Computed values

1. CaB6 (Pm-3m), Na substituting for Ca, 1 in 4: r2SCAN lattice parameter along the a axis 4.140 Å, ⟨dNN⟩ (dopant site, 24-fold coordination) 3.043 Å, per-atom volume change ΔV/V0 0.108 %
2. HfVS₄ (P2/c, no. 13): PBE+D3(BJ) density of states within about 0.4 eV of the Fermi energy 0.460 states/eV per atom, spin polarization around the Fermi energy 70.09 %, maximum site-projected spin moment 1.010 μB
3. S (C2, no. 5): optB88-vdW mean atomic volume 24.0 Å3/atom; vs experiment: S (Fddd): volume 25.76 Å³/atom (298 K, diffraction)
4. InGa₃As₂Sb₂ (P3m1, no. 156): PET-MAD-S 1.6 (machine-learned potential) (remark: without LO-TO splitting) ω_max(Γ) 252 cm-1
5. YI3 (R-3): HSE06@PBE calculated E_gap 3.76 eV
6. Pb2CO3Br2 (P4/mbm): SCAN calculated maximum bandgap in the neighbourhood of the Fermi energy 3.155 eV, calculated HOMO-LUMO gap 3.155 eV
7. PtSeTe (P3m1, no. 156), neutral tellurium antisite on the platinum site (TePt), 27-atom cell: r2SCAN density of states within about 0.4 eV of the Fermi energy 0.348 states/eV per atom
8. TiPtSe2Te2 (Pm), sheet, 2 layers: r2SCAN+rVV10 density of states within about 0.2 eV of the Fermi energy 0.204 states/eV per atom
9. ordered Zr₀.₂₅Ti₀.₇₅N (Pm3̄m, no. 221), neutral zirconium antisite on the titanium site (ZrTi), 32-atom cell, from the pure elements: PBEsol formation energy E_f 0.06 eV
10. KHg₂ (Imma, no. 74), neutral mercury self-interstitial (Hgᵢ), 24-atom cell: LDA density of states within about 0.4 eV of the Fermi energy 0.449 states/eV per atom
11. Li4BaSe2I2 (P4/mmm), Bi substituting for Se, 1 in 8: PBE net spin magnetization integrated over the cell 1 μB, maximum site-projected spin moment 0.241 μB
12. ZrC, (001) film, about 9 Å thick, with Hf for the outermost Zr: PBEsol workfunction 4.16 eV
13. ordered Sn₀.₅Si₀.₅O₂ (100) surface (P4̄2₁m, no. 113), 9.1 Å film: LAK calculated E_gap 2.82 eV
14. CdGeI₄ (Pm, no. 6), sheet, 2 layers: HSE06@PBE calculated E_gap 2.61 eV
15. Sc₃GaO₆ (R3, no. 146): AM05 energy relative to the composition-weighted average of Sc₂O₃ and Ga₂O₃ in their R3̄c forms 24.15 meV per atom
16. BaSnO2 (P21/c), (010) surface, 10.9 Å film: SevenNet-l3i5 (machine-learned potential) γ_surf 0.13 J/m2
17. Mg₂CdZn₂O₅ (R3m, no. 160), iron substitutional on zinc (FeZn) (site 2 of 2), 16.7% Fe: r2SCAN (remark: doubtful: the moment doesn't fit the electron count, so bands are partly filled on this k-mesh) calculated maximum bandgap in the neighbourhood of the Fermi energy 1.016 eV, calculated HOMO-LUMO gap 0.000 eV
18. B20 CoGe (P213), Zn substituting for Ge, 1 in 16: PBEsol ΔE_sub 0.44 eV
19. HfTi2N3 (Immm), (010) surface, 6.5 Å film: PBE γ_surf 1.31 J/m2
20. ZnHfO₃ (R3c, no. 161): WC formation energy from the elements -2.65 eV per atom
21. MoGeSi (Pnma, no. 62): PBEsol lattice parameter along the a axis 6.199 Å, unit-cell edge length b 3.365 Å, c lattice constant 8.488 Å, ρ_calc 7.378 g/cm³, mean distance to the closest neighbouring atom 2.535 Å, minimum interatomic distance 2.512 Å
22. ordered In₀.₂₅Ga₀.₇₅As (P4̄3m, no. 215), cadmium substitutional on gallium (CdGa), 1 in 12: SevenNet-0 (machine-learned potential) ΔE_sub 0.46 eV
23. orthorhombic LaScO₃ (100) surface, 5.8 Å film: r2SCAN+D3(BJ) ionisation energy 5.55 eV
24. SnPbGe₂Si₂ (Cm, no. 8): MACE-MPA-0 (machine-learned potential) mean atomic volume 26.6 Å3/atom